## In3As2S [P-3m1]
SevenNet-l3i5 (machine-learned potential) results
bulk modulus: 54 GPa

## Be2Si2BiSb3 [C2]
PET-OMAD-S (machine-learned potential) results
polycrystalline transverse sound velocity: 2.479 km/s
ΘD (elastic): 281.1 K

## cubic AuCl3K4 [Pm-3m]
PBEsol0 results
calculated lowest direct band-gap energy E_dir: 5.347 eV

## trigonal GeHfS6Zr [P3m1]
revM06 results
calculated lowest direct band-gap energy E_dir: 3.486 eV

## Ca2N2F [C2/c]
PBEsol results
lowest zone-centre optic mode frequency (negative when imaginary): 139.6 1/cm

## 1T-HfSe2 [P-3m1], +0.8% uniaxial strain along [1-100]
HSE06+D3 results
lowest zone-centre optic mode frequency (negative when imaginary): 104.7 1/cm

## BaRhZn2 [R-3m]
MACE-MPA-0 (machine-learned potential) results
bulk modulus: 48 GPa

## tetragonal In2PbSn [I-4m2]
r2SCAN results
V/N: 28.1 Å³/atom

## tetragonal AgCuZn2 [I4/mmm]
r2SCAN results
V/N: 14.0 Å³/atom

## cubic CuMgRhSn [F-43m]
rev-vdW-DF2 results
V/N: 15.9 Å³/atom

## tetragonal MoO5V [P4/n]
LDA results
calculated band-gap energy: 0.00 eV
experiment: band gap 1.6 eV (photoacoustic spectroscopy)

## hexagonal Ca2I6Sr [P-62m]
HSE06 results
lowest zone-centre optic mode frequency (negative when imaginary): -83.27 1/cm

## MgCd2S2Se [Imm2], at 3 GPa
PET-MAD-S 1.6+D3(BJ) (machine-learned potential) results
lowest zone-centre optic mode frequency (negative when imaginary): 41.52 1/cm

## monoclinic Al2MoW [Pm]
LDA results
calculated band-gap energy: 0.00 eV

## orthorhombic CaIrZn [Imma]
PET-OMAD-S (machine-learned potential) results
V/N: 17.4 Å³/atom

## tetragonal AuSiTa2 [P4/mmm]
PET-OMat-S (machine-learned potential) results
V/N: 16.4 Å³/atom